First-principles data

- ZrSe2 [Pa-3]: PBE+D3(BJ) ρ 5.804 g/cc, nearest-neighbor distance averaged over all atoms 2.697 Å, unit-cell edge length a 6.582 Å, minimum Zr–neighbor distance d_min 2.697 Å [experimental value: ZrSe2 (hexagonal, P-3m1): density = 5.48 g/cm³]
- Li4C2N3F3 [P-62m]: PBE+D3(BJ) ρ 2.087 g/cc, nearest-neighbor distance averaged over all atoms 1.579 Å, unit-cell edge length a 4.821 Å, average distance from the Li site to its 3 nearest neighbors 2.031 Å
- InB3N4 [Pmm2]: rev-vdW-DF2 ρ 3.699 g/cc, nearest-neighbor distance averaged over all atoms 1.526 Å, unit-cell edge length a 2.690 Å, b lattice parameter 6.613 Å, unit-cell edge length c 5.130 Å, average distance from the In site to its 3 nearest neighbors 1.889 Å
- ordered Mg0.25Zn0.75O [Pmm2]: DFT-PBE ρ 4.788 g/cc, nearest-neighbor distance averaged over all atoms 1.994 Å
- fcc Cu: DFT-PBE (remark: doubtful) ρ 8.779 g/cc [experimental value: density = 8.93 g/cm³ (cubic, 298 K)]
- Al4TeSe2S [P3m1]: PBE+D3(BJ) ρ 3.517 g/cc, nearest-neighbor distance averaged over all atoms 2.471 Å, unit-cell edge length a 3.772 Å, unit-cell edge length c 16.30 Å, average distance from the Al site to its 4 nearest neighbors 2.498 Å
- Bi2S [P-3m1]: PBE+D3(BJ) ρ 8.754 g/cc, nearest-neighbor distance averaged over all atoms 2.958 Å, unit-cell edge length a 4.088 Å, unit-cell edge length c 23.59 Å, average distance from the S site to its first coordination shell 2.947 Å
- PbSi3C2Ge2 [Pm]: DFT-PBE ρ 5.622 g/cc, nearest-neighbor distance averaged over all atoms 2.119 Å, unit-cell edge length a 5.352 Å, b lattice parameter 3.096 Å, unit-cell edge length c 8.356 Å, conventional-cell β 100.7 deg
- AsSc3SeTe5 [Cm]: PBE+D3(BJ) ρ 6.331 g/cc, nearest-neighbor distance averaged over all atoms 2.828 Å, unit-cell edge length a 14.36 Å, b lattice parameter 3.797 Å, unit-cell edge length c 8.922 Å, conventional-cell β 90.86 deg
- TiYTa2O8 [C2]: DFT-PBEsol ρ 7.730 g/cc, nearest-neighbor distance averaged over all atoms 1.955 Å, unit-cell edge length a 6.749 Å, b lattice parameter 10.60 Å, unit-cell edge length c 4.956 Å, conventional-cell β 130.6 deg
- BaPbPI [Pmm2]: DFT-PBE ρ 4.250 g/cc, nearest-neighbor distance averaged over all atoms 2.999 Å, unit-cell edge length a 4.400 Å, b lattice parameter 5.256 Å, unit-cell edge length c 8.488 Å, average distance from the P site to its 4 nearest neighbors 2.934 Å
- Ni3Au [Fm-3m]: DFT-PBE ρ 12.13 g/cc, nearest-neighbor distance averaged over all atoms 2.550 Å, unit-cell edge length a 5.889 Å, average distance from the Au site to its 8 nearest neighbors 2.550 Å
- L10 CoPt [P4/mmm]: DFT-PBE ρ 15.63 g/cc, nearest-neighbor distance averaged over all atoms 2.663 Å, unit-cell edge length a 2.692 Å, unit-cell edge length c 3.724 Å, minimum Pt–neighbor distance d_min 2.663 Å [experimental value: a = 2.691, c = 3.684 Å (diffraction); CoPt (phase not stated): density = 15.7 g/cm³ (X-ray density)]
- Au3Zn3Ga2 [Amm2]: DFT-PBEsol ρ 12.08 g/cc, nearest-neighbor distance averaged over all atoms 2.638 Å, unit-cell edge length a 4.916 Å, b lattice parameter 5.727 Å, unit-cell edge length c 9.047 Å, average distance from the Au site to its 12 nearest neighbors 2.839 Å
- AuCu3O8 [Amm2]: DFT-PBE ρ 5.846 g/cc, nearest-neighbor distance averaged over all atoms 1.910 Å, unit-cell edge length a 9.750 Å, b lattice parameter 2.896 Å, unit-cell edge length c 10.37 Å, average distance from the Au site to its 6 nearest neighbors 2.012 Å
- In3Al3NSb5 [P3m1]: DFT (LDA) ρ 5.179 g/cc, nearest-neighbor distance averaged over all atoms 2.559 Å, unit-cell edge length a 4.274 Å, unit-cell edge length c 21.24 Å, average distance from the N site to its 4 nearest neighbors 2.398 Å
- CuSbF2Br2 [P4mm]: PBE+D3(BJ) ρ 5.377 g/cc, nearest-neighbor distance averaged over all atoms 2.370 Å, unit-cell edge length a 3.743 Å, unit-cell edge length c 8.447 Å, average distance from the Br site to its first coordination shell 2.639 Å
- Pd3Nb2S8 [Pbam]: DFT-r2SCAN ρ 4.680 g/cc, nearest-neighbor distance averaged over all atoms 2.361 Å, unit-cell edge length a 10.62 Å, b lattice parameter 14.71 Å, unit-cell edge length c 3.461 Å, average distance from the S site to its first coordination shell 2.425 Å
- Ba2PbTiO6 [P4/mmm]: DFT-PBE ρ 7.025 g/cc, nearest-neighbor distance averaged over all atoms 2.207 Å, unit-cell edge length a 4.206 Å, unit-cell edge length c 8.362 Å, average distance from the Ti site to its 6 nearest neighbors 2.045 Å
- NbP [P63/mmc]: DFT-PBE ρ 6.336 g/cc, nearest-neighbor distance averaged over all atoms 2.541 Å, unit-cell edge length a 3.438 Å, unit-cell edge length c 6.342 Å, average distance from the P site to its 6 nearest neighbors 2.541 Å [experimental value: NbP (β, I41md): density = 6.48 g/cm³]
- HfS2 [Pca21]: DFT (LDA) ρ 7.204 g/cc, nearest-neighbor distance averaged over all atoms 2.485 Å, unit-cell edge length a 6.272 Å, b lattice parameter 5.923 Å, unit-cell edge length c 6.022 Å, minimum Hf–neighbor distance d_min 2.443 Å [experimental value: HfS2 (hexagonal, P-3m1): density = 6.03 g/cm³ (theoretical density)]
- ordered InSe0.75S0.25 [P-3m1], P-3m1 ordering, 0% unlike pairs: r2SCAN+D3(BJ) ρ 5.242 g/cc, nearest-neighbor distance averaged over all atoms 2.614 Å, unit-cell edge length a 3.985 Å, unit-cell edge length c 33.55 Å
- InCuF2Cl2 [P4mm]: PBE+D3(BJ) ρ 4.668 g/cc, nearest-neighbor distance averaged over all atoms 2.272 Å, unit-cell edge length a 3.623 Å, unit-cell edge length c 7.784 Å, average distance from the In site to its 4 nearest neighbors 2.087 Å
- cubic SrSnO3: DFT-r2SCAN ρ 6.311 g/cc, nearest-neighbor distance averaged over all atoms 2.198 Å, unit-cell edge length a 4.060 Å, average distance from the Sr site to its 12 nearest neighbors 2.871 Å [experimental value: SrSnO3 (perovskite, Pnma): density = 6.434 g/cm³ (from unit-cell volume)]